Calculated properties

formula	space group	case	theory	remark	result	experiment
trigonal CdHgSeTe	P3m1	-	LDA	-	lowest optical phonon at the zone centre (negative if imaginary) 23.32 cm⁻¹	-
rhombohedral Al2NP	R-3m	-	PBE	-	density of states within about 0.2 eV of the Fermi level 0.201 states/eV per atom; mean Fermi velocity 8.088 10⁵ m/s	-
delta-Al3Ni2	-	ε = +3% along [0001], all other strain components zero	LDA (VWN)	-	density of states within about 0.2 eV of the Fermi level 0.266 states/eV per atom	-
BN	F-43m	+3% biaxial strain in the (001) plane, other dimensions held	PBEsol	-	energy relative to the unstrained cell 30.21 meV/atom; mean in-plane stress, positive in tension 25.89 GPa	-
rock-salt HfC	-	uniaxial strain ε = +1.5% along [001]	PBE	-	density of states within about 0.2 eV of the Fermi level 0.142 states/eV per atom; Drude plasma energy (mean over directions) 3.533 eV; Drude plasma energy (in the basal plane) 3.510 eV; Drude plasma energy (along c) 3.579 eV; resistivity times mean free path, ρλ (mean over directions) 27.61 10⁻¹⁶ Ω m²; resistivity times mean free path, ρλ (in the basal plane) 28.23 10⁻¹⁶ Ω m²	-
tetragonal W3Ta	P4_2/mmc	-	MACE-MPA-0 (machine-learned potential)	-	elastic constant C44 60.28 GPa; Poisson's ratio (Hill average) 0.353; longitudinal speed of sound in a polycrystal 4.519 km/s; transverse speed of sound in a polycrystal 2.153 km/s; elastic Debye temperature 281.6 K	-
beta-CsCl	-	-	revTPSS	-	volume 44.1 Å³ per atom	volume 43.24 Å³/atom (diffraction)
A-La2O3	-	-1.2% (0001) biaxial strain	PET-OMat-S (machine-learned potential)	-	energy relative to the unstrained cell 3.280 meV/atom; mean in-plane stress, positive in tension -2.660 GPa	-
pyrite FeSe2	-	-	PBEsol	without LO-TO splitting	highest zone-center phonon 314 cm⁻¹	-
GaAs	-	at a pressure of 1.5 GPa	HSE06	-	calculated band gap 1.59 eV	GaAs (sphalerite, F-43m) at ambient pressure: band gap 1.43 eV (at Γ)
rutile GeO2	P42/mnm	-3.6% biaxial strain in the (001) plane, other dimensions held	PBEsol	without LO-TO splitting	highest zone-center phonon 918 cm⁻¹	unstrained GeO2 (rutile, P42/mnm): highest zone-centre phonon 870 cm⁻¹ (B2g Raman)
blue gold (AuIn2)	-	-	r2SCAN	-	density of states within about 0.2 eV of the Fermi level 0.328 states/eV per atom; mean Fermi velocity 12.17 10⁵ m/s; Drude plasma energy (mean over directions) 7.545 eV; resistivity times mean free path, ρλ (mean over directions) 11.12 10⁻¹⁶ Ω m²	-
cubic Rb4ClF3	Pm-3m	-	HSE06@PBE	-	calculated band gap 6.77 eV	-
tetragonal MgZnTe2	P-4m2	+1% (001) biaxial strain	MS2	-	electron effective mass 0.16 electron masses	-
zinc-blende CdSe	-	-	SCAN	-	hole mass (harmonic mean over directions) 0.210 m_e	CdSe (P63mc): hole mass 0.6 m_e
YGaN2	P-4m2	+1.5% biaxial strain in the (110) plane, other dimensions held	PBEsol	-	electron effective mass 0.21 electron masses	-
4H-Ge	P63/mmc	started as P63/mmc	PET-OMAD-S (machine-learned potential)	without LO-TO splitting	highest zone-center phonon 284 cm⁻¹	Ge (Fd-3m): highest zone-centre phonon 301 cm⁻¹ (Raman spectroscopy)
AlB2-type ZrB2	P6/mmm	-	PBEsol	-	lowest optical phonon at the zone centre (negative if imaginary) 461.7 cm⁻¹; resistivity from phonons at 300 K (in the basal plane) 4.494 μΩ cm; resistivity from phonons at 300 K (along c) 5.641 μΩ cm; electron-phonon coupling constant λ 0.115; electrons' mean free path at 300 K 50.84 nm	resistivity 9.2 μΩ cm (hexagonal), resistivity 10 μΩ cm (AlB2-type hexagonal, ceramic, 300 K, four-probe ac resistivity)
Y3PbC	Pm-3m	-	SCAN	-	calculated band gap 0.00 eV	-
rhombohedral GeTe	-	-1% (0001) biaxial strain	PBEsol	-	calculated band gap 0.23 eV	unstrained GeTe (R3m): optical gap 0.8 eV (crystalline, approximate absorption edge, probably Burstein-shifted above the true gap)
hexagonal close-packed Zn	-	at a pressure of 8 GPa	PBEsol	doubtful	mean Fermi velocity 14.31 10⁵ m/s	-
trigonal HgZn2S3	P3m1	-	WC	-	hole mass (harmonic mean over directions) 0.270 m_e	-
trigonal BaMg2Bi2	P-3m1	-	LDA	-	calculated band gap 0.67 eV	-
NbRu2Al	Fm-3m	at 12 GPa	PBEsol	-	volume 13.7 Å³ per atom	NbRu2Al (Fm-3m) at ambient pressure: volume 14.43 Å³/atom (diffraction)